DFT results

| Formula | Symmetry | Case | Functional | Remark | Volume [A^3/atom] | observed |
|---|---|---|---|---|---|---|
| TiC | R3m | - | DFT-PBEsol | - | 13.2 | TiC (Fm-3m): volume = 10.13 Å³/atom (diffraction) |
| ZrMoN2 | P-6m2 | +0.5% biaxial strain in the (0001) plane | MACE-MPA-0 (machine-learned potential) | - | 11.3 | - |
| Cd$_{6}$S$_{2}$Se$_{3}$Te | P3m1 | - | DFT-PBE | - | 30.0 | - |
| PtCo$_{3}$Si$_{4}$ | Amm2 | +1% biaxial strain in the (010) plane | MACE-MPA-0 (machine-learned potential) | - | 12.0 | - |
| HgBe$_{3}$S$_{2}$Se$_{2}$ | Pmm2 | -2% biaxial strain in the (010) plane | DFT-r2SCAN | - | 17.9 | - |
| C54-TiSi$_{2}$ | - | - | SevenNet-l3i5 (machine-learned potential) | - | 14.2 | volume = 14.14 Å³/atom (diffraction) |
| SrZn$_{2}$PAs | P3m1 | - | DFT (LDA) | - | 20.1 | - |
| CaCdF$_{4}$ | P4/mmm | -1.6% biaxial strain in the (100) plane | PET-OMAD-S+D3(BJ) (machine-learned potential) | - | 12.7 | - |
| quartz (SiO$_{2}$) | P3$_{2}$21 | +1% uniaxial strain along [11-20] | DFT-PBEsol | - | 13.0 | unstrained SiO2 (P3121): volume = 12.58 Å³/atom (diffraction) |
| TaNb$_{2}$Ru$_{3}$ | P4/mmm | - | DFT-PBE | - | 16.0 | - |
| Mn$_{2}$Co$_{4}$SiSb | R$\bar{3}$m | - | PET-OMat-S (machine-learned potential) | - | 12.4 | - |
| ordered InTe0.25Se0.25S0.5 | P3m1, no. 156 | - | PBE+D3(BJ) | - | 29.4 | - |
| GeSiN$_{2}$O | Cc | -3% biaxial strain in the (010) plane | DFT-PBEsol | - | 12.3 | - |
| hcp Ta | P6$_{3}$/mmc | - | SevenNet-l3i5 (machine-learned potential) | - | 18.9 | Ta (P-421m): volume = 18.44 Å³/atom (295 K, diffraction) |
| diamond cubic Sn | - | - | DFT-PBE | - | 37.2 | volume = 34.19 Å³/atom (diffraction) |
| Ti3MoN2 | Imm2 | +0.75% uniaxial strain along [010] | DFT (LDA) | - | 12.0 | - |
| Ti2MoWCN | #44 | under biaxial strain of +1% in the (001) plane | DFT-PBE | - | 12.8 | - |
| Sn5C3Ge2 | R3m | at 2.5 GPa | DFT-PBEsol | - | 19.4 | - |
| rock-salt RbBr | Fm-3m | - | DFT-r2SCAN | - | 41.5 | volume = 40.65 Å³/atom (diffraction) |
| CsScCl$_{3}$ | P6$_{3}$/mmc | - | DFT-PBE | - | 30.4 | volume = 28.28 Å³/atom (diffraction) |
| Ba$_{2}$ZrNbO$_{6}$ | P4/mmm | -3% uniaxial strain along [001] | DFT-PBE | - | 14.3 | - |
| MgZnO2 | P-4m2 | at 4 GPa | SevenNet-0 (machine-learned potential) | - | 12.0 | - |
| Hf$_{4}$Zr$_{2}$C$_{3}$N$_{3}$ | Cm | -2.4% biaxial strain in the (010) plane | MACE-MPA-0 (machine-learned potential) | - | 11.8 | - |
| MnCo6Pt | P4/mmm | +1% uniaxial strain along [110] | DFT-PBEsol | doubtful | 11.0 | - |
| MoPdGe | P4/nmm | - | PET-OMAD-S (machine-learned potential) | - | 15.4 | - |
| Mo | - | at 5 GPa | spline MEAM (force field) | - | 15.6 | Mo (Im-3m) at ambient pressure: volume = 15.57 Å³/atom (diffraction) |
| ordered Cd$_{0.25}$Mg$_{0.75}$O | P$\bar{4}$m2 | - | MACE-MPA-0 (machine-learned potential) | - | 13.3 | - |
| Ag2ZnPbS4 | I-42m | +1.2% biaxial strain in the (100) plane | DFT-PBE | - | 24.5 | - |
| Ge$_{2}$Si | Pmn2$_{1}$ | -1.5% uniaxial strain along [001] | MACE-MPA-0 (machine-learned potential) | - | 22.1 | - |
| Rb$_{2}$TaNbO$_{6}$ | Fm$\bar{3}$m | - | revTPSS | - | 13.3 | - |
| pyrite-type CuS$_{2}$ | - | started as Pbca | PBE+D3(BJ) | - | 15.7 | volume = 16.17 Å³/atom (diffraction) |
| ordered AgCl$_{0.5}$Br$_{0.5}$ | R$\bar{3}$m | +3% biaxial strain in the (0001) plane | DFT-PBE | - | 23.8 | - |